{"compound": "PbSrSn2O6", "space_group": "No. 121", "method": "MACE-MPA-0 (machine-learned potential)", "average volume per atom [Å3/atom]": 13.8}
{"compound": "theta-dinickel silicide", "space_group": "No. 194", "system": "P = 6 GPa", "lab value": "Ni2Si (P63/mmc) at ambient pressure: volume 10.22 Å³/atom (diffraction)", "method": "DFT-PBEsol", "average volume per atom [Å3/atom]": 10.4}
{"compound": "TiCrAlC", "space_group": "No. 186", "method": "PET-OMat-S (machine-learned potential)", "average volume per atom [Å3/atom]": 12.5}
{"compound": "CdIn2Se4", "space_group": "Ama2", "method": "DFT-PBE", "average volume per atom [Å3/atom]": 30.5}
{"compound": "ScGaAlN3", "space_group": "No. 107", "method": "SevenNet-0 (machine-learned potential)", "average volume per atom [Å3/atom]": 10.0}
{"compound": "Sn3SSe2", "space_group": "No. 164", "system": "P = 3 GPa", "method": "DFT-PBE", "average volume per atom [Å3/atom]": 25.4}
{"compound": "MnP-type NiSi", "space_group": "Pnma", "system": "at 1.5 GPa", "lab value": "NiSi (Pnma) at ambient pressure: volume 12.15 Å³/atom (diffraction)", "method": "DFT-PBEsol", "average volume per atom [Å3/atom]": 11.7}
{"compound": "ordered MoSe1.25S0.75", "space_group": "No. 8", "system": "+1% axial strain in the [010] direction", "method": "r2SCAN+D3(BJ)", "average volume per atom [Å3/atom]": 19.7}
{"compound": "Sn2Si7C", "space_group": "No. 1", "system": "under biaxial strain of +1.2% in the (001) plane", "method": "SevenNet-l3i5 (machine-learned potential)", "remark": "doubtful: it relaxed to a cell whose proportions differ from the given one's by over 8%", "average volume per atom [Å3/atom]": 20.6}
{"compound": "Mg2Co3Ni3C2", "space_group": "No. 47", "method": "DFT (LDA)", "average volume per atom [Å3/atom]": 10.2}
{"compound": "LuNi5", "space_group": "P6/mmm", "lab value": "volume 13.39 Å³/atom (diffraction)", "method": "SevenNet-l3i5 (machine-learned potential)", "average volume per atom [Å3/atom]": 13.2}
{"compound": "Co2Cu3", "space_group": "No. 166", "method": "MACE-MPA-0 (machine-learned potential)", "average volume per atom [Å3/atom]": 11.5}
{"compound": "ordered Sn0.5Si0.5O2", "space_group": "No. 65", "method": "DFT-r2SCAN", "average volume per atom [Å3/atom]": 9.9}
{"compound": "W4MoCAs4", "space_group": "No. 156", "system": "under biaxial strain of -0.75% in the (11-20) plane", "method": "DFT-r2SCAN", "average volume per atom [Å3/atom]": 14.8}
{"compound": "TiW", "space_group": "No. 11", "system": "under biaxial strain of +1% in the (001) plane", "method": "EAM (force field)", "average volume per atom [Å3/atom]": 17.1}
{"compound": "NiPt", "space_group": "No. 187", "method": "DFT-PBE", "average volume per atom [Å3/atom]": 13.7}
{"compound": "ordered WS0.75Se1.25", "space_group": "No. 156", "system": "+1.5% axial strain in the [0001] direction", "method": "GFN1-xTB (tight binding)", "average volume per atom [Å3/atom]": 18.4}
{"compound": "In2B2P3Sb", "space_group": "No. 38", "method": "PET-OMat-S (machine-learned potential)", "remark": "doubtful: it relaxed to a cell whose proportions differ from the given one's by over 8%", "average volume per atom [Å3/atom]": 19.9}
{"compound": "KLaTi2O6", "space_group": "Amm2", "method": "MACE-MPA-0 (machine-learned potential)", "average volume per atom [Å3/atom]": 12.3}
{"compound": "In2AlN3", "space_group": "Cmc21", "method": "SevenNet-0 (machine-learned potential)", "average volume per atom [Å3/atom]": 14.1}
{"compound": "ordered PtPdGe0.5Si1.5", "space_group": "No. 6", "system": "-3.6% axial strain in the [100] direction", "method": "DFT-r2SCAN", "average volume per atom [Å3/atom]": 15.1}
{"compound": "ordered Ge0.5Sn0.5N", "space_group": "No. 166", "system": "P = 7.5 GPa", "method": "DFT-PBE", "average volume per atom [Å3/atom]": 12.6}
{"compound": "Ge2C", "space_group": "No. 164", "method": "DFT-PBE", "average volume per atom [Å3/atom]": 15.8}
{"compound": "Ge7C", "space_group": "No. 156", "method": "GFN1-xTB (tight binding)", "average volume per atom [Å3/atom]": 21.5}